First-principles data

- intermetallic AgSn2 in Fm-3m, #225, cell parameters taken from PtSn2: PW91 (remark: doubtful) density of electronic states g(E) within roughly 0.2 eV on either side of the Fermi level 0.500 states/eV per atom, mean Fermi velocity ⟨vF⟩ 10.57 10⁵ m/s
- hcp Li in P63/mmc: r²SCAN density of electronic states g(E) within roughly 0.2 eV on either side of the Fermi level 0.451 states/eV per atom, mean Fermi velocity ⟨vF⟩ 8.424 10⁵ m/s, directionally averaged bare plasma frequency 6.749 eV, ab-plane unscreened plasma frequency 6.656 eV, ħω_p,c 6.931 eV, direction-averaged ρλ 9.902 10⁻¹⁶ Ω m² [experiment: Li (Im-3m): plasma energy = 6.4 eV (by fitting optical data), plasma energy = 6.4 eV (Drude fit to optical data)]
- rock salt NbC in Fm-3m, #225, ε_biax = +0.8% in the (111) plane: PBEsol V/N 11.1 Å³/atom [experiment: unstrained NbC (Fm-3m): volume = 11.16 Å³/atom (diffraction)]
- RuCuNb2 in P4/mmm: PET-OMAD-S (machine-learned potential) lowest zone-center optical phonon frequency (negative if imaginary) 130.0 cm⁻¹
- antifluorite Rb2Se in Fm-3m, #225: PBEsol+D3+SOC calculated band-gap energy 1.73 eV
- NaCl-type RbBr, under 3 GPa pressure: rSCAN (remark: without LO-TO splitting) highest optical phonon frequency at Γ 121 cm⁻¹ [experiment: RbBr (Fm-3m): highest zone-centre phonon = 88 cm⁻¹ (film, far-infrared transmission)]
- Al2GaSb2As in I-4m2, #119: r²SCAN calculated lowest direct bandgap 0.817 eV
- rock salt LaS in Fm-3m, #225: PBE V/N 25.6 Å³/atom [experiment: volume = 25.08 Å³/atom (diffraction)]
- MgO in Fm-3m: PBEsol calculated lowest direct bandgap 4.650 eV [experiment: band gap = 7.8 eV (magnesia)]
- molybdenum hafnium carbide MoHfC2 in P-3m1, #164: PBEsol (remark: without LO-TO splitting) highest optical phonon frequency at Γ 628 cm⁻¹
- Hf in Fm-3m: optB88-vdW V/N 22.3 Å³/atom [experiment: Hf (P63/mmc): volume = 22.35 Å³/atom (diffraction)]
- zinc blende ZnS in F-43m, #216, ε_biax = +0.8% in the (001) plane: PBEsol incompressibility 78 GPa [experiment: unstrained ZnS (zincblende, F-43m): bulk modulus = 77.6 GPa]
- L12 Pt3Sn in Pm-3m, at 6 GPa: PBEsol density of electronic states g(E) within roughly 0.2 eV on either side of the Fermi level 0.300 states/eV per atom, mean Fermi velocity ⟨vF⟩ 3.174 10⁵ m/s, modulus of rigidity (Hill average) 77.92 GPa, E_VRH 212.7 GPa, C11 345.5 GPa, C12 221.7 GPa
- tantalum tungsten silicide TaWSi in P3m1, #156: vdW-DF-cx density of electronic states g(E) within roughly 0.2 eV on either side of the Fermi level 0.560 states/eV per atom, mean Fermi velocity ⟨vF⟩ 5.299 10⁵ m/s
- zinc blende SiC: LDA hole effective mass (harmonic mean over directions) 0.508 m_0 [experiment: hole mass = 0.45 m_e (3C)]
- wurtzite CdSe in P63mc: Stillinger-Weber (force field) V/N 27.7 Å³/atom [experiment: volume = 28.05 Å³/atom (diffraction)]
- antifluorite Be2C, under 20 GPa pressure: PBEsol (remark: without LO-TO splitting) highest optical phonon frequency at Γ 784 cm⁻¹
- AlB2-type NbB2 in P6/mmm: r²SCAN density of electronic states g(E) within roughly 0.2 eV on either side of the Fermi level 0.327 states/eV per atom, mean Fermi velocity ⟨vF⟩ 8.532 10⁵ m/s, modulus of rigidity (Hill average) 212.2 GPa, E_VRH 513.8 GPa, C11 610.4 GPa, C12 120.2 GPa [experiment: Young's modulus = 637.43 GPa (293 K)]
- magnesium calcium oxide MgCaO2 in R-3m, #166: PBE0@PBE calculated lowest direct bandgap 6.888 eV
- ordered In0.5Ga0.5N in P-4m2, #115: SevenNet-l3i5+D3(BJ) (machine-learned potential) V/N 13.5 Å³/atom
- delta′-NbN: PET-OMAD-S (machine-learned potential) (remark: without LO-TO splitting) highest optical phonon frequency at Γ 657 cm⁻¹
- hexagonal graphite (C), ε_biax = +2.4% in the (0001) plane: r2SCAN+rVV10 V/N 9.2 Å³/atom [experiment: unstrained C (P63/mmc): volume = 8.82 Å³/atom (diffraction)]
- rock salt KCl in Fm-3m, #225: PBEsol V/N 30.5 Å³/atom [experiment: volume = 31.08 Å³/atom (298 K, diffraction)]
- rock salt LiBr in Fm-3m, #225: PBEsol incompressibility 29 GPa [experiment: bulk modulus = 23 GPa (298 K)]
- α-Zr: PBEsol unit-cell parameter a 3.185 Å, lattice parameter c 5.119 Å, calculated density 6.738 g/cm³, mean nearest-neighbor separation 3.152 Å [experiment: a = 3.231, c = 5.146 Å (α, hexagonal), density = 6.49 g/cm³ (hexagonal)]
- beryllium zinc selenide BeZnSe2 in R3m, #160, ε_biax = +1.5% in the (0001) plane: PBE calculated band-gap energy 2.32 eV
- rock-salt BaSe in Fm-3m: GW (G0W0@PBE) calculated band-gap energy 3.03 eV [experiment: band gap = 3.42 eV (NaCl structure, 2 K, indirect, X-Gamma)]
- Bi2O2Se in I4/mmm, #139, ε_biax = +0.75% in the (001) plane: PBEsol (remark: without LO-TO splitting) highest optical phonon frequency at Γ 424 cm⁻¹
- Pb4Te3Se in Pm-3m: GFN1-xTB (tight binding) incompressibility 95 GPa
- nickel sulfide Ni3S2 in R32, #155: PBEsol V/N 12.8 Å³/atom [experiment: volume = 13.50 Å³/atom (diffraction)]
- aluminum hydride AlH3 in R-3c, #167, under 4.5 GPa pressure: PBEsol (remark: without LO-TO splitting) highest optical phonon frequency at Γ 1963 cm⁻¹
- rock salt BaS in Fm-3m, #225, ε_biax = -0.5% in the (001) plane: PET-OMAD-S (machine-learned potential) strain-induced change in total energy 0.555 meV atom⁻¹, average in-plane stress (tensile positive) -0.567 GPa